Calculated properties

Task: estimate the r2SCAN meta-GGA result for BiSbAs2O8 (space group Pm) (+1% uniaxial strain along [001]).
Answer: theoretical minimum direct energy gap 3.595 eV

Q: What does MACE-MPA-0 (machine-learned potential) give for TiTaSiGe (space group Pmmn) (+1.2% (100) biaxial strain)?
A: The ΔE vs. the undeformed cell is 2.936 meV per atom and the average in-plane stress (tensile positive) is 2.432 GPa.

Task: estimate the optB88-vdW result for SnCl4 (space group P2/c) (remark: doubtful).
Answer: hole effective mass (harmonic mean over directions) 1.524 mₑ

Task: estimate the DFT (PBE) result for beryllium (Be) (space group P6_3/mmc) (+0.8% (0001) biaxial strain).
Answer: V/N 7.9 Å³ per atom
In experiments on unstrained Be (P63/mmc), the volume is 8.11 Å³/atom (diffraction).

Task: estimate the DFT (PBEsol) result for the Ti-Nb-Cu compound TiNbCu3 (space group I4mm).
Answer: DOS near EF (about ±0.2 eV) 0.605 states/eV per atom, spin polarization near EF 0.37 % and largest local spin magnetic moment μ_spin 0.186 μ_B

Task: estimate the PBE+D3(BJ) result for β-gallium(II) selenide (space group P6_3/mmc) (-1.5% (0001) biaxial strain).
Answer: ΔE vs. the undeformed cell 4.373 meV per atom and average in-plane stress (tensile positive) -1.784 GPa

Task: estimate the DFT (PBE) result for titanium niobium silicide (TiNbSi2) (space group Pmmm).
Answer: V/N 15.3 Å³ per atom

Task: estimate the DFT (PBE) result for NiCo2Al3 (space group P-3m1).
Answer: orientationally averaged ρλ figure of merit 11.80 10⁻¹⁶ Ω m², basal-plane ρλ 11.84 10⁻¹⁶ Ω m² and ρλ product along [001] 11.71 10⁻¹⁶ Ω m²

Task: estimate the rev-vdW-DF2 result for 2H-chromium diselenide (-1% (0001) biaxial strain).
Answer: lattice parameter along the a axis 3.163 Å, unit-cell edge length c 12.82 Å, density ρ 6.277 g/cm^3, mean nearest-neighbour distance 2.416 Å, d_min(Cr–first shell) 2.416 Å and maximum first-shell bond length around chromium 2.416 Å

Task: estimate the DFT (PBEsol) result for Ca3AsSb (space group Pm-3m) (+2.4% uniaxial strain parallel to [110]) (remark: without LO-TO splitting).
Answer: ω_max(Γ) 317 cm^-1

Task: estimate the DFT (PBE) result for orthorhombic iron disulphide (+1.6% [001] uniaxial strain, lateral dimensions fixed) (remark: doubtful).
Answer: hole effective mass (harmonic mean over directions) 1.560 mₑ

Task: estimate the r2SCAN meta-GGA result for an isolated sheet of Ti2MoReSeS7 (remark: doubtful).
Answer: WF 5.94 eV